Computed values

We ran optB88-vdW on Ni2ZrAl in Fm-3m and found that its average volume per atom is 14.3 Å³/atom. We ran HSEsol on SrC₂-I and found that its average volume per atom is 18.5 Å³/atom. Experiment gives SrC2 (I4/mmm) a volume of 19.09 Å³/atom (diffraction). When FeBr₂ in P3̄m1 is calculated with DFT-PBE, the average volume per atom is 28.9 Å³/atom. In experiments on FeBr2 (P-3m1), the volume is 25.63 Å³/atom (293 K, diffraction). We ran optB86b-vdW on BaMn2Sb2 in I4/mmm and found that its average volume per atom is 26.2 Å³/atom.